Calculated properties

B2 Ba1 Co2(100) slab (I4/mmm), film thickness 12.6 Å by HSE12 => work function 3.21 eV
triclinic iridium ditelluride(001) slab (P-1), film thickness 8.5 Å by HISS => work function 5.28 eV [expt.: IrTe2 (P-3m1): work function = 5.3 eV (single crystal, (001) face, 298 K, photoemission secondary-electron edge)]
Mn1 Ni1 P1(100) slab (P4/nmm), film thickness 8.4 Å by r2SCAN+rVV10 => work function 4.67 eV
MnP-type nickel monogermanide(010) slab, film thickness 6.9 Å by vdW-DF-cx => work function 4.45 eV